DFT results

crystal & space group & system & method & remark & result & experiment \\
\hline
CuGaAsCl & - & two-dimensional (2D) nanosheet, on the lattice of CuScAsCl & r²SCAN & - & calculated band gap 0.00 eV & - \\
La4MnOS6 & P63mc, #186 & - & GGA-PBE & not the ground state & calculated band gap 1.20 eV & - \\
Hf3ZrN2 & Amm2, #38 & at 15 GPa & GGA-PBEsol & - & volume 14.3 Å³ per atom & - \\
hexagonal NiS & - & +3.6% biaxial strain in the (0001) plane & MACE-MPA-0 (machine-learned potential) & - & volume 14.1 Å³ per atom & unstrained NiS (P63/mmc): volume 13.60 Å³/atom (diffraction) \\